First-principles data

formula; space group; case; method; atomic volume [Å3/atom]; lab value
lithia; P42/mnm, tetragonal; biaxially strained by +3% in the (001) plane; DFT (PBEsol); 9.9; unstrained Li2O (Fm-3m): volume = 8.23 Å³/atom (diffraction)
NaAg2AlCl6; R3, rhombohedral; -; r2SCAN+SOC; 22.4; -
Cd5S2SeTe2; I-4m2, tetragonal; -; DFT (PBEsol); 28.9; -
Hg4SeS2Te; Pm; -; SevenNet-l3i5+D3(BJ) (machine-learned potential); 28.4; -